{"compound": "TaMoRh2", "space_group": "No. 123", "method": "DFT (PBEsol)", "density of states within about 0.4 eV of the Fermi level [states/eV per atom]": 0.711}
{"compound": "K2RuH6", "space_group": "No. 164", "method": "DFT-LDA", "remark": "doubtful: it includes the strain energy of another functional's geometry", "formation energy [eV/atom]": -0.1}
{"compound": "AgZn4As3", "space_group": "No. 166", "method": "PET-OMAD-S (machine-learned potential)", "elastic constant C44 [GPa]": 8.76, "Poisson's ratio (Hill average)": 0.395, "longitudinal speed of sound in a polycrystal [km/s]": 3.593, "transverse speed of sound in a polycrystal [km/s]": 1.494, "elastic Debye temperature [K]": 190.1}
{"compound": "Cs3Na6SbAs2O12", "space_group": "No. 23", "method": "r2SCAN+D3(BJ)", "calculated smallest direct gap [eV]": 3.490}
{"compound": "LaCoInGaBi", "space_group": "No. 2", "system": "chemically ordered, P-1", "method": "DFT (PBEsol)", "volume [Å³/atom]": 23}
{"compound": "fergusonite YNbO4", "space_group": "No. 15", "method": "DFT-LDA", "calculated smallest direct gap [eV]": 3.718, "lab value": "band gap = 4.55 eV (monoclinic fergusonite, powder, UV-vis diffuse reflectance)"}
{"compound": "CO2", "space_group": "No. 167", "method": "HSE12", "calculated smallest direct gap [eV]": 8.983}
{"compound": "Co4Fe3Ni", "space_group": "P-4m2", "system": "at 6 GPa", "method": "DFT (PBEsol)", "remark": "doubtful", "magnetocrystalline anisotropy (positive for an easy axis) [meV/atom]": -0.025, "magnetocrystalline anisotropy per volume (positive for an easy axis) [MJ/m³]": -0.377}
{"compound": "HfZr2PtSe8", "space_group": "No. 10", "method": "r2SCAN+D3(BJ)", "formation energy [eV/atom]": -1.2}
{"compound": "Y2HfIr3", "space_group": "P4/mmm", "method": "DFT (PBEsol)", "lowest optical phonon at the zone centre (negative if imaginary) [cm⁻¹]": 56.45}
{"compound": "ordered InSb0.5As0.5", "space_group": "No. 115", "system": "ε_[110] = +1%, uniaxial", "method": "DFT (r2SCAN)", "lattice constant a [Å]": 4.506, "lattice constant c [Å]": 12.58, "density [g/cm³]": 5.545, "mean distance to the nearest neighbour [Å]": 2.732, "shortest distance from Sb to its first shell of neighbours [Å]": 2.812, "longest distance from Sb to its first shell of neighbours [Å]": 2.815}
{"compound": "M'-LuTaO4", "space_group": "No. 13", "system": "(010) plane strained biaxially by -1.5%", "method": "DFT (PBEsol)", "onset of strong absorption (10 per μm) [eV]": 4.541, "reflectance at 589 nm [%]": 16.34, "refractive index at 589 nm": 2.357, "extinction coefficient at 589 nm": 0.000, "refractive index at 193 nm": 2.412, "extinction coefficient at 193 nm": 1.098}
{"compound": "CuCd2ScTe4", "space_group": "Fmm2", "method": "DFT (PBEsol)", "volume [Å³/atom]": 32}
{"compound": "PdAuAg2In6", "space_group": "No. 3", "system": "lattice fixed to that of PdAuAg2Sn6", "method": "SCAN", "density of states within about 0.2 eV of the Fermi level [states/eV per atom]": 0.384}
{"compound": "Ti4IrCo", "space_group": "No. 123", "system": "+2.4% [100]/[001] shear strain", "method": "vdW-DF", "remark": "doubtful", "largest spin moment on one atom [μB]": 0.303}
{"compound": "Sc3Au2Zn2In2", "space_group": "Cm", "method": "DFT (r2SCAN)", "density [g/cm³]": 8.476, "mean distance to the nearest neighbour [Å]": 2.705, "lattice constant a [Å]": 10.17, "lattice constant b [Å]": 4.539, "lattice constant c [Å]": 8.600, "β of the conventional cell [°]": 118.6}
{"compound": "Ta2TiSiC4", "space_group": "No. 156", "system": "(10-10) plane strained biaxially by +2%", "method": "DFT (r2SCAN)", "lattice constant c [Å]": 10.98, "density [g/cm³]": 7.665, "mean distance to the nearest neighbour [Å]": 2.005, "shortest distance from Si to its first shell of neighbours [Å]": 1.925, "longest distance from Si to its first shell of neighbours [Å]": 2.004, "strain normal to the (10-10) plane [%]": -1.800}
{"compound": "AuCuS", "space_group": "No. 63", "method": "hybrid DFT (HSE06)", "calculated band gap [eV]": 0.7}
{"compound": "Au3AgIn3Bi2", "space_group": "No. 20", "system": "lattice fixed to that of Au3AgIn3Sb2", "method": "r2SCAN+SOC", "density of states within about 0.4 eV of the Fermi level [states/eV per atom]": 0.327}
{"compound": "PdCo2Pt5Ni2", "space_group": "No. 10", "system": "ε_[100] = +1%, uniaxial", "method": "PBEsol+DMFT", "largest lasting moment of a d shell in the paramagnet [μB]": 1.455, "largest instantaneous moment of a d shell [μB]": 1.873, "mass enhancement of the quasiparticles": 2.478}
{"compound": "VNb2Si2C5", "space_group": "No. 156", "method": "PET-OMat-S (machine-learned potential)", "lowest optical phonon at the zone centre (negative if imaginary) [cm⁻¹]": 31.90}
{"compound": "Ti6Ga2C", "space_group": "P4/mmm", "method": "RPA@r2SCAN", "formation energy [eV/atom]": -0.5}
{"compound": "Cr3Al2B2", "space_group": "No. 65", "method": "optPBE-vdW", "remark": "not the ground state", "density of states within about 0.2 eV of the Fermi level [states/eV per atom]": 0.656, "spin polarisation near the Fermi level [%]": -17.62, "largest spin moment on one atom [μB]": 2.142}
{"compound": "Ti2ZnN", "space_group": "No. 166", "system": "ε_[1-100] = +2.4%, uniaxial", "method": "DFT (r2SCAN)", "volume [Å³/atom]": 13}